Computed values

formula	space group	system	theory	remark	result	experimental value
ordered Ta0.5Nb0.5N	Cm	-	revPBE	-	electronic density of states near the Fermi level (within about 0.4 eV) 0.127 states/eV per atom	-
fluorite-type CoSi2	-	-4.5% biaxial strain in the (001) plane, other dimensions held	LDA	-	lowest q = 0 optical phonon frequency ν_opt (minus sign if imaginary) 377.7 cm-1	-
rock-salt CsCl	Fm-3m	at 2 GPa	MS2	without LO-TO splitting	top zone-centre optical mode 125 cm-1	CsCl (Pm-3m): highest zone-centre phonon = 101 cm⁻¹ (film, far-infrared transmission)
N2RuW	R-3m	-	r2SCAN	-	electronic density of states near the Fermi level (within about 0.2 eV) 0.622 states/eV per atom; avg. Fermi velocity v_F 5.279 10⁵ m/s	-
Ge4PtTi3	Pm	-	MS2	doubtful: it includes the strain energy of another functional's geometry	E_f -0.52 eV atom⁻¹	-
ordered In0.5Ga0.5Te	-	sheet	PBE	-	mean NN distance 2.676 Å; thickness between the outermost atoms 5.320 Å; unit cell dimension a 7.367 Å; mean Te-site bond distance (CN = 3) 2.796 Å	-
Ba2NbSnO6	P4/mmm	-	SevenNet-0 (machine-learned potential)	-	E_f -2.52 eV atom⁻¹	-
ordered Ga0.625Al0.375Se	P3m1	-	MACE-MPA-0+D3(BJ) (machine-learned potential)	without LO-TO splitting	top zone-centre optical mode 397 cm-1	-